We ran r2SCAN on In5AlP3Sb3 [P3m1] and found that its heat of formation is -0.27 eV/atom. We ran LDA (VWN) on tetragonal Co-Ni-Al compound CoNi3Al2 [P4mm] and found that its electronic DOS in a window of about ±0.2 eV centered on the Fermi energy is 1.015 states/eV per atom, its spin polarization near the Fermi level is -27.11 % and its maximum atom-resolved spin moment is 0.363 Bohr magnetons. When tetragonal tantalum molybdenum nitride (TaMoN) [P4/nmm] (at p = 1.5 GPa) is calculated with BEEF-vdW, the electronic DOS in a window of about ±0.2 eV centered on the Fermi energy is 0.272 states/eV per atom. When cubic Co-Li compound CoLi7 [Fm-3m] is calculated with r2SCAN (remark: not the ground state; doubtful), the heat of formation is 0.16 eV/atom. We ran r2SCAN on NiCu3Al8 [C222] (at 12 GPa) and found that its V/N is 13.0 Å³/atom. When monoclinic C2N4O4S3 [C2/c] (-3% (001) biaxial strain) is calculated with r2SCAN+D3(BJ), the computed smallest valence-to-conduction band gap at the same k-point is 1.825 eV. When monoclinic yttrium indium oxide (Y4In2O) [P21/m] (-1% (001) biaxial strain) is calculated with PBEsol, the electronic DOS in a window of about ±0.4 eV centered on the Fermi energy is 0.722 states/eV per atom, the E_strain is 1.515 meV atom⁻¹ and the average in-plane stress (tensile positive) is -0.891 GPa. When tetragonal neptunium palladium silicide (NpPd2Si2) [I4/mmm] (+1.2% (110) biaxial strain) is calculated with HSE06 (remark: not the ground state), the computed band gap Eg is 0.00 eV. We ran r2SCAN on Pb2CdSn3S6 [C2/m] and found that its hole effective mass mh* harmonically averaged over directions is 0.186 mₑ. When rhombohedral GdOH [R-3m] is calculated with PBEsol, the density is 7.448 g/cm³, the mean distance to the closest neighbouring atom is 2.285 Å, the cell parameter a is 3.795 Å, the lattice parameter c is 18.68 Å and the ⟨dNN⟩ (Gd site, 8-fold coordination) is 2.335 Å. When tetragonal Ti-Co-Ag compound Ti2Co2Ag [P4/mbm] is calculated with r2SCAN+rVV10, the electronic DOS in a window of about ±0.2 eV centered on the Fermi energy is 0.599 states/eV per atom. We ran rVV10 on orthorhombic SiH3Cl [Cmc21] and found that its average electron effective mass is 0.65 mₑ. When tetragonal Mn-Nb-Zn compound MnNbZn6 [P4/mmm] is calculated with HSE12s (remark: doubtful), the V/N is 15.4 Å³/atom. When Co2Ti3Al3 [P4/mmm] is calculated with HSE06, the electronic DOS in a window of about ±0.2 eV centered on the Fermi energy is 0.334 states/eV per atom. When orthorhombic strontium gold silicide (SrAuSi2) [Cmcm] (in the unit cell of SrPdSi2) is calculated with PBEsol, the computed band gap Eg is 0.00 eV. We ran PBEsol on trigonal zirconium palladium oxide (ZrPd2O6) [P-31m] (remark: doubtful) and found that its average electron effective mass is 0.80 mₑ. When tetragonal rubidium magnesium antimonide (RbMg4Sb3) [P4/mmm] (uniaxial strain ε = -0.5% along [001]) is calculated with PBEsol, the V/N is 30.3 Å³/atom. When rhombohedral sodium uranium fluoride (NaUF6) [R-3] is calculated with SevenNet-0 (machine-learned potential) (remark: without LO-TO splitting), the highest-frequency Γ mode without LO–TO splitting is 571 cm⁻¹. We ran r2SCAN on tetragonal Pd-Co-Sn compound Pd12CoSn3 [P4/mmm] (remark: doubtful: it includes the strain energy of another functional's geometry) and found that its heat of formation is -0.36 eV/atom. We ran WC on CuMn2Se4 [Fd-3m] (spins up-up-down-down) and found that its magnetic moment is 0.00 Bohr magnetons per atom. We ran PET-OMat-S (machine-learned potential) on In2Ga5P6Sb [R3m] (remark: without LO-TO splitting) and found that its highest-frequency Γ mode without LO–TO splitting is 359 cm⁻¹. When orthorhombic Mn-Ga-Al compound MnGaAl3 [Imma] (+1.5% equibiaxial strain in (001), other strain components zero) is calculated with optPBE-vdW, the magnetic moment is 0.12 Bohr magnetons per atom. When C18H22Al2O4Se2 [P-1] is calculated with HSE06+D3, the computed smallest valence-to-conduction band gap at the same k-point is 4.922 eV. When CrSi (P213) is measured, the volume is 12.33 Å³/atom (diffraction). When FeSi-type CrSi is calculated with PBEsol, the V/N is 11.8 Å³/atom. We ran HSE06 on K2SnCl4I2 [I4/mmm] and found that its computed band gap Eg is 2.45 eV. We ran PBEsol+SOC on LaNd2SnO [P4/mmm] (-2% biaxial strain in the (001) plane) (remark: doubtful: the cells may be in different spin or electronic states, so their differences needn't come from the stated change) and found that its magnetic moment is 1.54 Bohr magnetons per atom. When monoclinic C2H6N4Se2 [P21/c] (+1.5% equibiaxial strain in (001), other strain components zero) is calculated with r2SCAN+D3(BJ), the average electron effective mass is 3.36 mₑ. When tetragonal Fe-Zn-Cd compound Fe3ZnCd2 [P4/mmm] is calculated with SevenNet-l3i5 (machine-learned potential), the frequency of the lowest Γ-point optical mode (negative values denote imaginary frequencies) is 64.63 cm⁻¹. When Ba2La2O5 [P21/c] is calculated with r2SCAN (remark: doubtful), the average electron effective mass is 1.93 mₑ. We ran PBEsol on trigonal ZnMg5S2Te4 [P3m1] (remark: doubtful) and found that its lattice parameter c is 21.34 Å. In the lab, unstrained ZnSiAs2 (I-42d) shows a smallest direct gap of 2.12 eV (300 K, reflectance spectra). When chalcopyrite ZnSiAs2 [I-42d] (-1.2% biaxial strain in the (110) plane) is calculated with HSEsol, the computed smallest valence-to-conduction band gap at the same k-point is 1.598 eV. We ran DD-RSH-CAM on orthorhombic Mg3OSe2 [Immm] and found that its computed band gap Eg is 2.37 eV.